Calculated properties

r2SCAN meta-GGA predicts that CaAl2P2 (P63/mmc) has a D_calc of 2.43 g/cc, an energy above the convex hull of competing phases of 26 meV atom⁻¹ and an E_coh per atom of 4.11 eV atom⁻¹.
r2SCAN meta-GGA predicts that Nb4AlC3 (P63/mmc) has a ρ(300 K) for 8 nm × 8 nm wire (r2SCAN, SOC-corrected where applicable) of 53.2 uOhm cm, a r2SCAN Drude scattering time τ of electrons at room temperature, including any SOC correction of 12.3 fs, a phonon-limited resistivity at 77 K from the Ziman formula (r2SCAN, including any spin-orbit correction) of 4.05 uOhm cm, a r²SCAN intraband plasma frequency with spin-orbit coupling correction, if any of 3.06 eV, a (1/ρ)(dρ/dT) of the phonon-limited resistivity at room temperature in r2SCAN with any SOC correction of 0.425 % per K and a resistivity along the most resistive direction divided by that along the least resistive (r²SCAN, any spin-orbit correction included) of 2.46.
r2SCAN meta-GGA predicts that a (110)-oriented surface of Al6Ca5O14 (Cmc21) has a γ_surf of 1.29 J/m^2.
r2SCAN meta-GGA gives ullmannite (NiSbS) a net spin moment of 0.00 Bohr magnetons per atom.
HSE06+D3 predicts that CrKO3F (P1) has a theoretical Eg of 4.45 eV.
r2SCAN+rVV10 gives TlKCl4 (I41/a) a cell volume per atom of 29.5 Å^3/atom. Experiment gives TlKCl4 (I41/a) a volume of 30.33 Å³/atom (diffraction).
r2SCAN meta-GGA predicts that a (21-31)-oriented surface of FeScGe (P-62m) has a γ_surf of 1.65 J/m^2.
r2SCAN meta-GGA predicts that Os7Er4Ge6 (Im-3m) has a cell volume per atom of 16.7 Å^3/atom.
r2SCAN meta-GGA predicts that Al2ZnV (I4/mmm) has a D_calc of 4.87 g/cc, an energy above the convex hull of competing phases of 69 meV atom⁻¹, an E_coh per atom of 3.53 eV atom⁻¹ and a density of states at the Fermi level of 0.41 per eV per atom.
r2SCAN+rVV10 predicts that Cu2LaSb2 (P4/nmm) has a bulk modulus B of 84 GPa.
r2SCAN+rVV10 predicts that BeGeAs2 (I-42d) has an elastic shear modulus of 59 GPa and an E of 141 GPa.
r2SCAN meta-GGA gives MgGe2O5 (Cmcm) a net spin moment of 0.00 Bohr magnetons per atom.
r2SCAN meta-GGA predicts that Pd8Te (I4/mmm) has a net spin moment of 0.00 Bohr magnetons per atom.
r2SCAN meta-GGA predicts that ordered Hf0.25Zr0.75O2 (P-1) has an elastic shear modulus of 95 GPa and an E of 244 GPa.
r2SCAN meta-GGA gives Ga2Zn3La3 (Cmcm) an elastic shear modulus of 31 GPa and an E of 78 GPa.
r2SCAN meta-GGA gives FeCu2PbTe4 (I-42m) a net spin moment of 0.00 Bohr magnetons per atom.
anisotropic Eliashberg theory in r2SCAN gives BeNi3Sc2 (P63/mmc) an anisotropic Eliashberg Tc with the r2SCAN functional (incl. SOC correction, if any) of 0.1 K.
HSE06 hybrid DFT predicts that TaBO4 (I41/amd) has a net spin moment of 0.00 Bohr magnetons per atom.
phonons alone in PBEsol, with the spins held in order, at 300 K gives rhombohedral Y2Fe17 (R-3m) (remark: relaxed again to a volume 10% smaller than its try's) a phonon-limited electron MFP at room temperature of 1.4 nm and a resistivity due to electron-phonon scattering at room temperature of 159.84 uOhm cm.
G₀W₀@r2SCAN gives GaAlN2 (P3m1) a G0W0 Fermi surface complexity factor for holes of 1.5, a minimum directional hole effective mass (G₀W₀) of 1.36 m_e, a G0W0 hole effective mass along the heaviest direction of 3.15 m_e, an assured Nv*K* for holes from single-shot GW of 1.5 and an assured hole density-of-states effective mass (G0W0) of 2.23 m_e.
Meep, on r2SCAN+U with the gap of HSE06 predicts that Sc4V2O9 (P-3c1) has an extinction ratio of the wire-grid polariser at a wavelength of 193 nm of 7.9 dB and a WGP transmittance at 193 nm of 52 %.
r2SCAN+rVV10 predicts that a (111)-oriented surface of cubic BiAgCs2Br6 has an E_vac − E_VBM of 5.86 eV. As measured, BiAgCs2Br6 (cubic double perovskite (elpasolite), Fm-3m) has an ionisation energy of 6.22 eV (film, ultraviolet photoelectron spectroscopy).
Eliashberg theory (on r2SCAN's linear response, with PBEsol's spin-orbit correction) predicts that ZrHf4N4 (I4/m) has a ξ_clean (r²SCAN, incl. spin-orbit coupling correction, if any) of 54 nm, a λep⟨(ħω)²⟩ in r²SCAN, including any correction for spin–orbit coupling of 955 meV² and an ωln of 22.8 meV.
r2SCAN+rVV10 predicts that rhombohedral Sb (R-3m) has a net spin moment of 0.00 Bohr magnetons per atom.